Task: estimate the DFT (PBE) result for orthorhombic ordered CsTa0.5Nb0.5O3 (space group Pmm2, No. 25) (remark: doubtful).
Answer: hole effective mass (harmonic mean over directions) 1.665 m₀

Q: What does DFT-LDA give for a two-dimensional (2D) nanosheet of ordered ZrSe1.5S0.5?
A: The CBM depth below vacuum is 5.46 eV.

Q: What does DFT (PBEsol) give for trigonal NaSbTe2 (space group P3m1, No. 156)?
A: The electron effective mass m* is 0.16 m₀.

Q: What does GLLB-SC give for tetragonal AsBeLi (space group P4/nmm, No. 129)?
A: The hole effective mass (harmonic mean over directions) is 0.317 m₀.

Q: What does DFT (PBE) give for tetragonal Al6Co2Pt (space group P4/mmm, No. 123) (at 6 GPa)?
A: The volumetric change is -4.363 %.

As measured, LiInTe2 (I-42d) has a band gap of 1.5 eV (tetragonal, direct).
Q: What does DFT (PBE) give for chalcopyrite lithium indium telluride (space group I-42d, No. 122)?
A: The calculated lowest direct bandgap is 1.386 eV.

Q: What does MACE-MPA-0 (machine-learned potential) give for orthorhombic ordered In0.5Ga0.25Al0.25Sb (space group Pmm2, No. 25) (uniaxial strain ε = +1% along [010])?
A: The total energy per atom referenced to zero strain is 0.568 meV/atom and the σ (uniaxial, tension positive) is 0.551 GPa.

Measurements on WO3 (P6/mmm) find a = 7.298, c = 3.899 Å (diffraction). Measurements on WO3 (P21/c) find a density of 7.16 g/cm³ (specific gravity).
Task: estimate the DFT (PBEsol) result for hexagonal tungsten trioxide (space group P6/mmm, No. 191).
Answer: lattice parameter along the a axis 7.403 Å, c-axis length 3.808 Å, ρ 6.390 g/cm³, average nearest-neighbor distance ⟨d_NN⟩ 1.905 Å, shortest O nearest-neighbour distance 1.904 Å and largest O–ligand distance in the first coordination shell 1.906 Å

Q: What does RPBE give for rhombohedral ReRu (space group R-3m, No. 166) (remark: doubtful: it includes the strain energy of another functional's geometry)?
A: The relative energy vs. the P3m1 polymorph is 112.2 meV/atom.

Q: What does MACE-MPA-0 (machine-learned potential) give for rhombohedral MnNiS2 (space group R-3m, No. 166)?
A: The heat of formation is -0.35 eV per atom.

Task: estimate the bond-order (force field) result for trigonal Cd3Se2Te (space group P3m1, No. 156) (biaxial ε_∥ = +1%, (0001) plane).
Answer: mean atomic volume 29.9 Å³/atom

When unstrained FeS2 (pyrite, cubic, Pa-3) is measured, the highest zone-centre phonon is 430 cm⁻¹ (single crystal, 300 K, micro-Raman).
Q: What does r2SCAN meta-GGA give for orthorhombic iron disulfide (space group Pnnm, No. 58) (using the FeSe2 cell parameters) (remark: without LO-TO splitting)?
A: The highest phonon wavenumber at q = 0 (without LO–TO splitting) is 330 cm-1.

Q: What does MACE-MPA-0 (machine-learned potential) give for YAl2 (space group Fd-3m) (at 0.5 GPa)?
A: The mean atomic volume is 20.2 Å³/atom.

Q: What does DFT (PBE) give for rhombohedral Sb2V3 (space group R-3m, No. 166) (biaxial ε_∥ = -1%, (0001) plane)?
A: The mean atomic volume is 17.8 Å³/atom.

In experiments on KTaO3 (Pm-3m), the smallest direct gap is 4.15 eV (295 K, spectroscopic ellipsometry).
Q: What does DFT (PBE) give for perovskite potassium tantalate?
A: The calculated lowest direct bandgap is 2.796 eV.

As measured, unstrained SiO2 (P42/mnm) has an optical gap of 8.75 eV (single crystal, 290 K, optical absorption threshold).
Q: What does GW (G₀W₀@PBE) give for cubic silica (space group Fd-3m, No. 227) (uniaxial strain ε = +2.4% along [111])?
A: The calculated lowest direct bandgap is 8.349 eV.

Q: What does DFT (PBEsol) give for tetragonal ordered Cs0.5Na0.5PbCl3 (space group P4/mmm, No. 123) (remark: doubtful)?
A: The average high-frequency dielectric constant is 4.126 and the n_avg (long-wavelength limit, mean over directions) is 2.031.

Task: estimate the DFT (PBE) result for rhombohedral ordered Sc0.75In0.25N (space group R-3m, No. 166) ((0001) in-plane biaxial strain of +1.6%, no out-of-plane cell relaxation) (remark: doubtful).
Answer: total energy per atom referenced to zero strain 8.520 meV/atom

Q: What does PET-MAD-S 1.6 (machine-learned potential) give for HfSiC2 (space group P3m1) (remark: without LO-TO splitting)?
A: The highest phonon wavenumber at q = 0 (without LO–TO splitting) is 913 cm-1.

Q: What does DFT (PBEsol) give for tetragonal ordered In0.5Ga0.375Al0.125N (space group P-4, No. 81) (biaxial ε_∥ = +3%, (001) plane)?
A: The mean atomic volume is 13.4 Å³/atom.

Q: What does rev-vdW-DF2 give for SnCuO2 (space group P4mm)?
A: The average electron speed at the Fermi level is 4.338 10⁵ m/s.

Task: estimate the TPSS result for CoNi2Sn6 (space group P-3m1) (remark: doubtful: it includes the strain energy of another functional's geometry).
Answer: heat of formation -0.17 eV per atom

Experiment gives unstrained AgInSe2 (I-42d) a highest zone-centre phonon of 219 cm⁻¹ (single crystal, polarised far-infrared reflectivity at room temperature).
Task: estimate the DFT-LDA result for CuAu-ordered silver indium selenide ((110) in-plane biaxial strain of +3%, no out-of-plane cell relaxation) (remark: without LO-TO splitting).
Answer: highest phonon wavenumber at q = 0 (without LO–TO splitting) 194 cm-1

Task: estimate the optB88-vdW result for hexagonal ReSSe (space group P6_3mc, No. 186).
Answer: mean atomic volume 19.2 Å³/atom